Calculated properties

Task: estimate the WC result for Mn2Co2PdNi3 (space group Pmm2).
Answer: magnetic moment 1.28 μB per atom

Q: What does AM05 give for intermetallic MoAg (space group P4/mmm) (-1.2% biaxial strain in the (001) plane)?
A: The volume is 15.6 Å³ per atom.

Task: estimate the GGA-PBEsol result for a sheet of TiSeTe.
Answer: work function 5.23 eV

Q: What does PBEsol0 give for sodium cobalt oxide (space group Pmmn) (+2% uniaxial strain along [001])?
A: The largest spin moment on one atom is 1.933 μB.

Q: What does GGA-PBEsol give for the hafnium zirconium carbide Hf3Zr2C5 (space group R-3m) (+1% uniaxial strain along [0001])?
A: The lattice constant a is 3.268 Å, the lattice constant c is 40.51 Å, the density is 10.34 g/cm³, the mean distance to the nearest neighbour is 2.317 Å, the shortest distance from Zr to its first shell of neighbours is 2.331 Å and the longest distance from Zr to its first shell of neighbours is 2.335 Å.

Task: estimate the MACE-MPA-0 (machine-learned potential) result for Si4GeC3 (space group P-43m) (+1% uniaxial strain along [111]).
Answer: energy relative to the unstrained cell 1.009 meV/atom and uniaxial stress, positive in tension 2.543 GPa

Q: What does PW91 give for BaAg2O2 (space group I41/amd) (+1% biaxial strain in the (110) plane) (remark: doubtful: the differences between the cells may be largely numerical noise or rounding)?
A: The hole mass (harmonic mean over directions) is 0.686 m_e.

Task: estimate the GGA-PBE result for zirconium silicate (space group C2).
Answer: density 2.139 g/cm³, mean distance to the nearest neighbour 1.712 Å, lattice constant a 5.876 Å, lattice constant b 10.18 Å, lattice constant c 9.520 Å and β of the conventional cell 90.00 °
Experimentally, ZrSiO4 (phase not stated) has a density of 4.6 g/cm³ (293 K).

Q: What does GGA-PBEsol give for the magnesium zinc oxide MgZnO2 (space group P4/mmm) (-1.5% uniaxial strain along [100])?
A: The lattice constant c is 4.262 Å, the density is 5.323 g/cm³, the mean distance to the nearest neighbour is 2.111 Å, the shortest distance from Mg to its first shell of neighbours is 2.111 Å, the longest distance from Mg to its first shell of neighbours is 2.131 Å and the mean transverse strain is 0.386 %.

Task: estimate the PET-OMat-S (machine-learned potential) result for intermetallic Ti2Sn (space group P63/mmc) (at 7.5 GPa).
Answer: volume 17.3 Å³ per atom
In the lab, Ti2Sn (P63/mmc) at ambient pressure shows a volume of 17.81 Å³/atom (diffraction).

Task: estimate the Tersoff (force field) result for wurtzite gallium arsenide (space group P63mc) (-1.5% biaxial strain in the (0001) plane).
Answer: lowest optical phonon at the zone centre (negative if imaginary) 91.13 cm⁻¹

Q: What does GGA-PBEsol give for intermetallic Mo3Cr3Ga2 (space group R32) (on the lattice of Mo3Cr3Si2)?
A: The mean distance to the nearest neighbour is 2.400 Å and the mean distance from the Ga site to its 12 nearest neighbours is 2.619 Å.

Q: What does GGA-PBE give for the indium aluminum oxide InAlO3 (space group R3c)?
A: The electron effective mass is 0.29 electron masses.

Q: What does GGA-PBEsol give for SnSi4Ge5 (space group I-4m2)?
A: The formation energy is 0.05 eV per atom.

Q: What does GGA-PBE give for Al3AsSb2 (space group P3m1) (-3% biaxial strain in the (11-20) plane)?
A: The strain normal to the (11-20) plane is 2.074 %.

Q: What does SevenNet-l3i5 (machine-learned potential) give for intermetallic MnCoPd3Ni3 (space group P-4m2) (remark: without LO-TO splitting)?
A: The highest zone-center phonon is 262 cm⁻¹.

Q: What does GGA-PBEsol give for the ruthenium germanide RuGe (space group Pm-3m) (-1.2% uniaxial strain along [001])?
A: The volume is 13.4 Å³ per atom.

Task: estimate the GGA-PBE result for a 2D sheet of WSTe (remark: doubtful).
Answer: electron affinity 3.06 eV

Task: estimate the SevenNet-l3i5 (machine-learned potential) result for the indium tin oxide In2SnO5 (space group Pnma).
Answer: lowest optical phonon at the zone centre (negative if imaginary) -73.43 cm⁻¹

Q: What does PBE+D2 give for Na2HCl (space group R-3m) (+3% biaxial strain in the (0001) plane, other dimensions held)?
A: The energy relative to the unstrained cell is 5.911 meV/atom and the mean in-plane stress, positive in tension is 1.671 GPa.

Q: What does GGA-PBEsol give for ZrTeS5 (space group Amm2)?
A: The density is 3.079 g/cm³, the mean distance to the nearest neighbour is 2.362 Å, the lattice constant a is 4.845 Å, the lattice constant b is 5.035 Å, the lattice constant c is 16.76 Å and the mean distance from the S site to its first shell of neighbours is 2.420 Å.

Q: What does r²SCAN give for Z-phase NbCrN?
A: The volume is 11.1 Å³ per atom.
In experiments on it, the volume is 11.36 Å³/atom (diffraction).

Q: What does GGA-PBEsol give for the erbium vanadium carbide ErVC2 (space group R-3m)?
A: The volume is 11.2 Å³ per atom.

Q: What does GGA-PBE give for cubic potassium hexachlorostannate (+0.75% biaxial strain in the (001) plane)?
A: The theoretical band gap is 2.45 eV.

Q: What does PBE+D3(BJ) give for ReSeTe (space group P-6m2)?
A: The volume is 21.6 Å³ per atom.

Q: What does GGA-PBE give for intermetallic LaRh2InSn (space group I4mm)?
A: The formation energy is -0.53 eV per atom.

Task: estimate the GGA-PBEsol result for the magnesium manganese oxide Mg3MnO4 (space group Pm-3m) (-2% biaxial strain in the (001) plane).
Answer: volume 9.5 Å³ per atom

Q: What does DFT-LDA give for HfSiC2 (space group P3m1) (P3m1 order with 12% unlike pairs) (remark: doubtful: it includes the strain energy of another functional's geometry)?
A: The formation energy is -0.09 eV per atom.

Q: What does PET-MAD-S 1.6 (machine-learned potential) give for Ga2AlAs2P (space group I-4m2)?
A: The formation energy is -0.52 eV per atom.

Q: What does HSE06@PBE give for the cadmium zinc selenide CdZn3Se4 (space group Cm) (at 12 GPa)?
A: The theoretical band gap is 2.38 eV.
When CdZn3Se4 (alloy, F-43m) is measured, the band gap is 2.46 eV (film, 15 K, photoluminescence).

Q: What does GGA-PBE give for LaCu2InO4 (space group C2/m) (remark: without LO-TO splitting)?
A: The highest zone-center phonon is 624 cm⁻¹.

Q: What does GGA-PBE give for the lanthanum aluminum iron oxide La4Al3FeO12 (space group Im-3m) (remark: doubtful)?
A: The volume is 11.1 Å³ per atom.